antifluorite Rb2Te (Fm-3m) was studied in PBE, where its B0 equals 11 GPa.
When unstrained ZnSe (F-43m) is measured, the electron mass is 0.16 m_e (zone-centre band edge, estimated for 0 K). sphalerite ZnSe (+2% axial strain in the [001] direction) was studied in LDA, where its conduction-band effective mass equals 0.08 mₑ.
FeP2 (Pnnm) (in the RuP2 lattice) was studied in PBEsol (remark: doubtful: the gap is so narrow that the bands may be inverted), where its conduction-band effective mass equals 1.66 mₑ.
In experiments on La2S3 (Pnma), the volume is 25.78 Å³/atom (diffraction). Within PBE, La2S3 (P-3m1) is found to have a cell volume per atom of 27 Å3/atom.